DFT results

Within HSE06+D3(BJ), neutral V_Se (site 4 of 4) in ReW2NbSe8 (space group Imm2) (24-atom host supercell, chemical potentials taken from the elemental phases) (remark: doubtful: it includes the strain energy of another functional's geometry) is found to have a formation energy E_f of 3.7 eV. a (010)-oriented AlInTe3 surface (space group Cc) (slab thickness = 19.3 Å) was studied in DFT-PBEsol, where its surface energy γ equals 0.4 J m-2. Within DFT-r2SCAN, neutral V_Ag in In2AgMg9 (space group P4/mmm) (48-atom host supercell, chemical potentials taken from the elemental phases) is found to have a formation energy E_f of 1.2 eV. Within BLYP, ZrZn2Ge2 (space group Cmcm) (remark: doubtful: it includes the strain energy of another functional's geometry) is found to have a heat of formation of -0.2 eV atom⁻¹. CsF2 (space group I4/mmm) was studied in DFT-PBEsol, where its atomic volume equals 20 A^3/atom. Within HSEsol+SOC, orthorhombic TlO4Cl (space group Pnma) is found to have a calculated energy gap of 5.9 eV. a (11-20)-oriented Zn3BeSe4 surface (space group R3m) (slab thickness = 5.8 Å) was studied in DFT-HSE06, where its surface energy γ equals 0.4 J m-2. A neutral As vacancy (site 2 of 6) in Ga7PAs6 (space group Cm) (28-atom cell) was studied in DFT (LDA), where its calculated HOMO-LUMO gap equals 0.000 eV. Within DFT-PBEsol, Zn2Au2Sr (space group I4/mmm) is found to have a heat of formation of -0.5 eV atom⁻¹. Within DFT-PBEsol, neutral V_Ge (site 3 of 3) in Mo2Ge3 (space group C2/m) (supercell size: 30 atoms) is found to have a density of states within about 0.4 eV of the Fermi energy of 0.585 states/eV per atom. A thin (110)-oriented layer of RhFe2Ti (~8 Å thick, outermost Fe replaced by Co) was studied in DFT-r2SCAN (remark: doubtful), where its density of states within about 0.2 eV of the Fermi energy equals 0.644 states/eV per atom, its spin polarization around the Fermi energy equals -11.89 % and its largest local spin magnetic moment μ_spin equals 3.075 μ_B. Ru12Nb3Ta (space group Im-3m) was studied in DFT-r2SCAN, where its density of states within about 0.4 eV of the Fermi energy equals 1.055 states/eV per atom and its mixing energy relative to NbRu3 and TaRu3 in the Pm-3m structure equals -0.532 meV per atom. Within AM05, the (010) surface of P4N6O (space group Pnnm) (6.9 Å film) is found to have an E_vac − E_CBM of 4.1 eV. Within DFT (LDA), the (110) surface of Rh4CoNi5 (space group C2/m) (10.5 Å film) is found to have a net magnetization of 0.6 μ_B/atom. Within HISS, a neutral Rh vacancy (site 3 of 3) in Mo3Rh5 (space group Amm2) (32-atom cell) is found to have a density of states within about 0.4 eV of the Fermi energy of 0.546 states/eV per atom. CrInBF6 (space group P1) was studied in optB88-vdW, where its largest local spin magnetic moment μ_spin equals 3.566 μ_B. Within GW (G0W0 from HSE06), Fe_In (site 1 of 2) in bixbyite In2O3 (1 of 16 replaced) is found to have a calculated max. energy gap near EF of 2.383 eV and a calculated HOMO-LUMO gap of 2.383 eV. Measurements on undoped In2O3 (Ia-3) find a band gap of 2.62 eV (single crystal, indirect forbidden transition, optical absorption). Within HSE06+D3(BJ), an isolated sheet of AgGeSeS2 (space group C2/m) (2 monolayers) is found to have a calculated energy gap of 0.0 eV. Within DFT (LDA), neutral V_Ge (next to 2 Ge, 2 Mo, 3 Si and 3 W) in MoW2Ge3Si3 (space group Cm) (27-atom host supercell, chemical potentials taken from the elemental phases) (remark: doubtful: it includes the strain energy of another functional's geometry) is found to have a formation energy E_f of 2.2 eV. Within DFT-PBEsol, Pd3V (space group P63/mmc) is found to have an elastic tensor component C13 of 142.1 GPa, an elastic tensor component C33 of 368.4 GPa, an elastic tensor component C44 of 51.68 GPa, a largest local spin magnetic moment μ_spin of 0.965 μ_B, a Hill-averaged Poisson ratio of 0.341 and a longitudinal wave velocity of the polycrystalline aggregate of 5.388 km s⁻¹. In experiments on Pd3V (I4/mmm), the longitudinal speed of sound is 5.14 km/s (by ultrasonic measurement, on a polycrystal). Within r2SCAN0, Ga substituting for Mn in Ca2MnSe3 (space group Cmcm) (1 in 6) (remark: doubtful) is found to have a calculated max. energy gap near EF of 1.758 eV. Al_Si (site 4 of 5) in Ta3Si5C8 (space group Pm) (1 of 10 replaced) was studied in optB88-vdW, where its density of states within about 0.4 eV of the Fermi energy equals 0.364 states/eV per atom. FeMn2As (space group F-43m) was studied in DFT-PBEsol, where its density of states within about 0.2 eV of the Fermi energy equals 0.776 states/eV per atom, its average vF equals 1.688 10⁵ m/s, its spin polarization around the Fermi energy equals 96.83 %, its Hill-averaged shear modulus GH equals 88.43 GPa, its isotropic Young's modulus in the Voigt–Reuss–Hill (VRH) scheme equals 235.8 GPa and its elastic tensor component C11 equals 305.1 GPa. Cu_Ga in Al5Ga (space group P-6m2) (1 of 4 replaced) was studied in DFT-HSE06 (remark: doubtful: it includes the strain energy of another functional's geometry), where its substitutional energy equals 0.0 eV.